When chalcopyrite zinc silicon nitride (-1% biaxial strain parallel to (110)) is calculated with PET-OMat-S (machine-learned potential), the mean atomic volume is 10 A^3/atom. We ran r²SCAN+rVV10 on Ni<sub>2</sub>Si (dinickel silicide) (P-62m, no. 189) and found that its mean atomic volume is 11 A^3/atom. As measured, Ni2Si (P63/mmc) has a volume of 10.51 Å³/atom (diffraction). When SnIn<sub>2</sub>TeO<sub>8</sub> (Cmmm, no. 65) is calculated with r²SCANh, the mean atomic volume is 12 A^3/atom. We ran DFT-HSE06 on MnFePt4Ni4 (P2/m) (remark: not the ground state) and found that its mean atomic volume is 14 A^3/atom. When YMg<sub>2</sub>Sr (Fm-3m, no. 225) is calculated with PET-OMat-S (machine-learned potential), the mean atomic volume is 31 A^3/atom. When SrCs<sub>2</sub>H<sub>4</sub> (I4/mmm, no. 139) is calculated with PET-MAD-S 1.6+D3(BJ) (machine-learned potential), the mean atomic volume is 26 A^3/atom. When PtWZr<sub>6</sub> (I4/mmm, no. 139) (-1.6% [110] uniaxial strain) is calculated with r²SCAN+SOC, the mean atomic volume is 21 A^3/atom. When Zn<sub>2</sub>HgMgTe<sub>4</sub> (I-42m, no. 121) is calculated with DFT-r2SCAN, the mean atomic volume is 31 A^3/atom. When Ag2LaAs2 (P-3m1) is calculated with DFT-r2SCAN, the mean atomic volume is 23 A^3/atom. We ran DFT-r2SCAN on BaMg5P4 (P-3m1) (+0.75% uniaxial strain along [1-100]) and found that its mean atomic volume is 22 A^3/atom. We ran r²SCAN+SOC on Ir<sub>6</sub>SiGe (I-42m, no. 121) (+0.75% [001] uniaxial strain) and found that its mean atomic volume is 14 A^3/atom. We ran HISS+SOC on CuNiLa<sub>2</sub>Ge<sub>2</sub> (P-6m2, no. 187) and found that its mean atomic volume is 22 A^3/atom. When Pb<sub>2</sub>Mg<sub>2</sub>SSe<sub>3</sub> (P3m1, no. 156) is calculated with vdW-DF-cx, the mean atomic volume is 32 A^3/atom. When VSr<sub>3</sub>O<sub>4</sub> (P2/c, no. 13) is calculated with DFT-r2SCAN, the mean atomic volume is 15 A^3/atom. When Cd<sub>2</sub>ZnPt<sub>6</sub>Rh<sub>3</sub> (C2/m, no. 12) is calculated with HSEsol, the mean atomic volume is 15 A^3/atom. When W (Im-3m) is calculated with optB86b-vdW, the mean atomic volume is 16 A^3/atom. In the lab, it shows a volume of 15.85 Å³/atom (298 K, diffraction). When Sn<sub>7</sub>GeAs<sub>8</sub>Se<sub>8</sub> (P2, no. 3) (at p = 2 GPa) is calculated with r²SCAN+D3(BJ), the mean atomic volume is 27 A^3/atom. We ran MACE-MPA-0 (machine-learned potential) on SnCa<sub>2</sub>Se<sub>2</sub>S (Imm2, no. 44) and found that its mean atomic volume is 26 A^3/atom. We ran DFT-r2SCAN on Sc<sub>3</sub>GaN<sub>4</sub> (C2/m, no. 12) and found that its mean atomic volume is 11 A^3/atom. When Cs2BiSbN2 (Cm) is calculated with DFT-r2SCAN, the mean atomic volume is 37 A^3/atom. When PdWTi<sub>2</sub> (P4/mmm, no. 123) is calculated with DFT-HSE06, the mean atomic volume is 16 A^3/atom. When SnAlNaSe<sub>4</sub> (I-4, no. 82) is calculated with DFT-r2SCAN, the mean atomic volume is 30 A^3/atom. We ran HISS on GaNb<sub>5</sub> (P2/m, no. 10) (+1.5% [100] uniaxial strain) and found that its mean atomic volume is 17 A^3/atom. We ran r²SCAN+D3(BJ) on BaCaMo₄O₈ (Amm2, orthorhombic) and found that its mean atomic volume is 12 A^3/atom.